DFT results

Task: estimate the PBEsol result for GaNbO4 (I-4, no. 82) (remark: without LO-TO splitting).
Answer: top zone-centre optical mode 1014 1/cm

Q: What does r²SCAN give for Cs2HfBr2I4 (C2/m, no. 12) (remark: without LO-TO splitting)?
A: The top zone-centre optical mode is 198 1/cm.

Q: What does HSE06 give for CrMnAl (I4mm, no. 107) (remark: without LO-TO splitting)?
A: The top zone-centre optical mode is 449 1/cm.

Task: estimate the EAM (force field) result for B11 TiCu ((100)-plane biaxial strain: +2.4%, cell clamped out of plane) (remark: without LO-TO splitting).
Answer: top zone-centre optical mode 245 1/cm

Task: estimate the r²SCAN result for LiBSe2 (I-42d) (at 4.5 GPa) (remark: without LO-TO splitting).
Answer: top zone-centre optical mode 641 1/cm

Task: estimate the r²SCAN result for Li2H4O2BrI (Pmm2, no. 25) (remark: without LO-TO splitting).
Answer: top zone-centre optical mode 3594 1/cm

Q: What does SG4 give for CaCl2-type PtO2 (-3% strain applied along the [001] axis) (remark: without LO-TO splitting)?
A: The top zone-centre optical mode is 709 1/cm.
In the lab, unstrained PtO2 (α, P-3m1) shows a highest zone-centre phonon of 560 cm⁻¹ (Eg, highest of Raman-active modes only, Raman scattering).

Q: What does r²SCAN give for Y2CN2O2 (P-3m1) (remark: without LO-TO splitting)?
A: The top zone-centre optical mode is 2165 1/cm.

Q: What does GFN1-xTB (tight binding) give for rock-salt TiC (remark: without LO-TO splitting)?
A: The top zone-centre optical mode is 381 1/cm.

Task: estimate the PET-OMat-S (machine-learned potential) result for anti-rutile Ti2N (+1.5% strain along [110], no Poisson relaxation) (remark: without LO-TO splitting).
Answer: top zone-centre optical mode 614 1/cm

Q: What does MACE-MPA-0 (machine-learned potential) give for Ni3Sn (P63/mmc) (+1.2% uniaxial strain along [1-100]) (remark: without LO-TO splitting)?
A: The top zone-centre optical mode is 238 1/cm.

Task: estimate the r²SCAN result for half-Heusler ScPtSb (F-43m) (-2% biaxial strain in the (110) plane) (remark: without LO-TO splitting).
Answer: top zone-centre optical mode 248 1/cm

Task: estimate the PET-OMat-S (machine-learned potential) result for Ti2Ag2Cu2InAl (P-4m2, no. 115) (remark: without LO-TO splitting).
Answer: top zone-centre optical mode 263 1/cm

Q: What does r²SCAN give for CaMgTl2BrCl5 (P1) (remark: doubtful; without LO-TO splitting)?
A: The top zone-centre optical mode is 281 1/cm.

Task: estimate the r²SCAN result for InAl3Sb4 (P3m1, no. 156) ((11-20)-plane biaxial strain: +3%, cell clamped out of plane) (remark: without LO-TO splitting).
Answer: top zone-centre optical mode 302 1/cm

Task: estimate the CAM-B3LYP result for CsNaCdO2 (C2/m, no. 12) (remark: without LO-TO splitting).
Answer: top zone-centre optical mode 475 1/cm

Q: What does PBEsol give for HgIn4As4S (R3m, no. 160) (remark: without LO-TO splitting)?
A: The top zone-centre optical mode is 300 1/cm.

Q: What does optB88-vdW give for BaPdGe3 (I4mm, no. 107) (pressurized to 2 GPa) (remark: without LO-TO splitting)?
A: The top zone-centre optical mode is 190 1/cm.

Q: What does PBEsol give for InGa2P3 (I-4m2, no. 119) (pressurized to 2 GPa) (remark: without LO-TO splitting)?
A: The top zone-centre optical mode is 367 1/cm.

Q: What does PET-MAD-S 1.6 (machine-learned potential) give for Ra2Cu4AsP3 (Amm2, no. 38) (remark: without LO-TO splitting)?
A: The top zone-centre optical mode is 281 1/cm.

Task: estimate the r²SCAN result for Li2SnI4 (C2/m, no. 12) (remark: without LO-TO splitting).
Answer: top zone-centre optical mode 305 1/cm

Task: estimate the PET-OMAD-S+D3(BJ) (machine-learned potential) result for Al4Se3S3 (Cm, no. 8) (-1% strain applied along the [001] axis) (remark: without LO-TO splitting).
Answer: top zone-centre optical mode 501 1/cm

Q: What does MACE-MPA-0 (machine-learned potential) give for MnFeIrSn (Pmmm, no. 47) (remark: without LO-TO splitting)?
A: The top zone-centre optical mode is 224 1/cm.

Task: estimate the PBEsol result for VRuCoSi3 (R3m) (+2% biaxial strain in the (0001) plane) (remark: without LO-TO splitting).
Answer: top zone-centre optical mode 343 1/cm

Q: What does rVV10 give for BaSrGe4As4 (P2/m, no. 10) (keeping the BaSrGe4P4 lattice) (remark: without LO-TO splitting)?
A: The top zone-centre optical mode is 224 1/cm.

Task: estimate the r²SCAN result for Mg2CdZn2S5 (R3m, no. 160) (remark: without LO-TO splitting).
Answer: top zone-centre optical mode 407 1/cm

Q: What does HSE06 give for AuSn2 (R-3m, no. 166) (remark: doubtful; without LO-TO splitting)?
A: The top zone-centre optical mode is 103 1/cm.

Task: estimate the HSE06 result for V2Fe (P-3m1, no. 164) (pressurized to 5 GPa) (remark: without LO-TO splitting).
Answer: top zone-centre optical mode 336 1/cm

Task: estimate the MACE-MPA-0 (machine-learned potential) result for MoP (P-6m2) (+0.75% shear strain between [11-20] and [1-100]) (remark: without LO-TO splitting).
Answer: top zone-centre optical mode 230 1/cm
Measurements on unstrained MoP (P-6m2) find a highest zone-centre phonon of 409 cm⁻¹ (single crystal, Raman at room temperature).

Task: estimate the LDA result for wurtzite GaAs (under biaxial strain of -3% in the (11-20) plane) (remark: without LO-TO splitting).
Answer: top zone-centre optical mode 285 1/cm
As measured, GaAs (P63mc) has a highest zone-centre phonon of 267 cm⁻¹ (nanostructure, Raman scattering at room temperature).

Q: What does PET-MAD-S 1.6 (machine-learned potential) give for NaGaIn2F6 (R-3m, no. 166) (remark: without LO-TO splitting)?
A: The top zone-centre optical mode is 518 1/cm.

Q: What does rVV10 give for TiAs2O6F2 (P-3m1, no. 164) (remark: without LO-TO splitting)?
A: The top zone-centre optical mode is 955 1/cm.